First-principles data

When half-Heusler FeVSb (same cell size and shape as NbFeSb) is calculated with PBEsol, the bulk modulus B is 118 GPa.
When GaSc₃C (No. 221) is calculated with rev-vdW-DF2, the bulk modulus B is 104 GPa.
As measured, AlP (F-43m) has a bulk modulus of 95 GPa. When zinc-blende AlP is calculated with SevenNet-l3i5 (machine-learned potential), the bulk modulus B is 86 GPa.
We ran PBE on CuHf (No. 221) and found that its bulk modulus B is 129 GPa.
We ran PET-MAD-S 1.6+D3(BJ) (machine-learned potential) on GaBNAs (P-6m2) and found that its bulk modulus B is 74 GPa.
When Co₆VGe₃Si₃ (No. 183) is calculated with PET-OMat-S (machine-learned potential), the bulk modulus B is 181 GPa.
When Ni₄ZrSrSi₄ (No. 99) is calculated with SevenNet-l3i5 (machine-learned potential), the bulk modulus B is 103 GPa.
In experiments on AlSb (F-43m), the bulk modulus is 58.2 GPa. When AlSb (F-43m) is calculated with LDA, the bulk modulus B is 57 GPa.
When LiZn (No. 221) is calculated with WC, the bulk modulus B is 39 GPa.
Experiment gives Ni (Fm-3m) a bulk modulus of 186 GPa. When Ni (Fm-3m) is calculated with PBEsol, the bulk modulus B is 230 GPa.
We ran LDA on Ge₃S₂Se (No. 164) and found that its bulk modulus B is 74 GPa.
When Zn₇Li (No. 187) is calculated with MACE-MPA-0 (machine-learned potential), the bulk modulus B is 58 GPa.
When Na3BiSe4 (I-43m) is calculated with r2SCAN, the bulk modulus B is 22 GPa.
We ran PET-OMat-S (machine-learned potential) on Ni₃Co₂Cu₃ (No. 115) and found that its bulk modulus B is 179 GPa.
When NbCs₃O₈ (No. 121) is calculated with MACE-MPA-0 (machine-learned potential), the bulk modulus B is 31 GPa.
When BaSrZn2Ge2 (P-6m2) is calculated with PBE, the bulk modulus B is 40 GPa.
In experiments on SrSi2 (SrSi2 type, P4332), the bulk modulus is 50.3 GPa. When SrSi₂ (No. 164) is calculated with MACE-MPA-0 (machine-learned potential), the bulk modulus B is 65 GPa.
When ZrHfSi₂S₈ (No. 89) is calculated with PET-MAD-S 1.6 (machine-learned potential), the bulk modulus B is 106 GPa.
When ordered Zn₀.₂₅Cd₀.₇₅Se (No. 215) is calculated with r2SCAN, the bulk modulus B is 55 GPa.
Experiment gives AlScO3 (orthorhombic perovskite, Pnma) a bulk modulus of 218 GPa (298 K). When AlScO₃ (No. 146) (R3-ordered, unlike-pair fraction 71%) is calculated with rigid-ion Morse (force field), the bulk modulus B is 225 GPa.
We ran PBE on GaAuSe₂ (No. 160) and found that its bulk modulus B is 48 GPa.
When HfB (No. 225) (same cell size and shape as HfC) is calculated with optB88-vdW, the bulk modulus B is 270 GPa.
We ran PBE on CuAu-ordered Ga₀.₅Al₀.₅As (No. 115) and found that its bulk modulus B is 64 GPa.
We ran PET-OMat-S (machine-learned potential) on Pb₂Hg₃K₂S₈ (No. 5) and found that its bulk modulus B is 14 GPa.